{"compound": "Rh2YSi2", "space_group": "I4/mmm, #139", "method": "GGA-PBEsol", "min. optical phonon freq. at Γ (imag. as negative) [cm⁻¹]": 138.2}
{"compound": "CoPt2Si6", "space_group": "I4/mmm", "system": "on the lattice of CoNi2Si6", "method": "GGA-PBE", "calculated energy gap [eV]": 0.00}
{"compound": "Ge2Bi2Te5", "space_group": "Cm, #8", "system": "+2.25% uniaxial strain along [100]", "method": "r²SCAN", "calculated lowest direct band-gap energy E_dir [eV]": 0.492}
{"compound": "SnGe7", "space_group": "P3m1", "system": "+1.5% biaxial strain in the (0001) plane", "method": "GGA-PBEsol", "calculated energy gap [eV]": 0.00, "observed": "SnGe7 (alloy, Fd-3m): band gap = 0.46 eV (film, 295 K, photoluminescence peak)"}
{"compound": "Al4InScN6", "space_group": "Cm, #8", "system": "+1.5% biaxial strain in the (010) plane", "method": "GGA-PBEsol", "a-axis length [Å]": 5.716, "b [Å]": 9.680, "cell length c [Å]": 5.189, "density [g/cm³]": 4.069, "mean nearest-neighbor separation [Å]": 1.944, "shortest center-to-vertex distance in the N coordination polyhedron [Å]": 1.903}
{"compound": "B2 lithium auride", "system": "+1.5% shear strain between [001] and [110]", "method": "CHGNet 0.3.0 (machine-learned potential)", "E_strain [meV/atom]": 0.223, "shear stress [GPa]": 0.282}
{"compound": "MoNbO5", "space_group": "Amm2, #38", "system": "+1.2% biaxial strain in the (001) plane", "method": "PET-OMat-S (machine-learned potential)", "E_strain [meV/atom]": 4.748, "⟨σ∥⟩ (tension positive) [GPa]": 4.486}
{"compound": "Hf2SrBaO6", "space_group": "P4/mmm, #123", "method": "GGA-PBE", "mean atomic volume [A^3/atom]": 14.6}
{"compound": "ZnRb2SeSO6", "space_group": "R-3m, #166", "method": "HSE", "calculated lowest direct band-gap energy E_dir [eV]": 5.682}
{"compound": "CdMg3SeTe3", "space_group": "Pmm2", "method": "MACE-MPA-0 (machine-learned potential)", "formation energy per atom [eV/atom]": -0.86}
{"compound": "O3-type sodium chromium oxide", "method": "DFT-LDA", "magnetization M [μ_B/atom]": 0.75}
{"compound": "Sn2GeSeTe2", "space_group": "P3m1, #156", "system": "+1.5% shear strain between [1-100] and [0001]", "method": "PBE0@PBE", "calculated energy gap [eV]": 1.00}
{"compound": "Ag4Te3", "space_group": "R-3m, #166", "method": "PET-OMat-S (machine-learned potential)", "single-crystal elastic constant C44 [GPa]": 19.70}
{"compound": "ordered Mg0.75Zn0.25S", "space_group": "P3m1, #156", "method": "r²SCAN", "formation energy per atom [eV/atom]": -1.48}
{"compound": "ordered Si0.5Ge0.5", "space_group": "P3m1, #156", "method": "GGA-PBEsol", "mean atomic volume [A^3/atom]": 21.5}
{"compound": "ordered Ge0.8Sn0.2", "space_group": "I-4m2, #119", "method": "GFN1-xTB (tight binding)", "Voigt–Reuss–Hill shear modulus [GPa]": 28.21, "VRH Young's modulus [GPa]": 74.29, "single-crystal elastic constant C11 [GPa]": 105.6, "single-crystal elastic constant C12 [GPa]": 43.86, "single-crystal elastic constant C13 [GPa]": 53.21, "single-crystal elastic constant C33 [GPa]": 96.50}
{"compound": "cubic Ag2O", "space_group": "Pn-3m", "method": "MS2", "calculated energy gap [eV]": 0.00, "observed": "band gap = 1.4 eV"}
{"compound": "Mo4W2TaTi", "space_group": "R-3m, #166", "system": "+1% biaxial strain in the (0001) plane", "method": "EAM (force field)", "E_strain [meV/atom]": 4.216, "⟨σ∥⟩ (tension positive) [GPa]": 4.166}
{"compound": "ScYSi2O7", "space_group": "C2", "method": "GGA-PBEsol", "mean atomic volume [A^3/atom]": 12.1}
{"compound": "Al9Nb3Ti4", "space_group": "P4/mmm, #123", "system": "-3% biaxial strain in the (001) plane", "method": "revTPSS", "mean atomic volume [A^3/atom]": 15.5}
{"compound": "HfMoO5", "space_group": "Cm", "system": "Cm order with 71% unlike pairs", "method": "r²SCAN", "E − E(Pm ordering) [meV/atom]": -44.28}
{"compound": "ScPb2TaO6", "space_group": "Amm2", "method": "r²SCAN", "calculated energy gap [eV]": 3.24}
{"compound": "CrKSe2", "space_group": "R-3m, #166", "system": "+1.5% biaxial strain in the (0001) plane, other dimensions held", "method": "GGA-PBE", "mean nearest-neighbor separation [Å]": 2.783, "shortest center-to-vertex distance in the Se coordination polyhedron [Å]": 2.611, "largest Se–ligand distance in the first coordination shell [Å]": 2.611}
{"compound": "ZrI5", "space_group": "Cmcm, #63", "method": "PBE+D3(BJ)", "remark": "without LO-TO splitting", "ω_max(Γ) [cm⁻¹]": 200}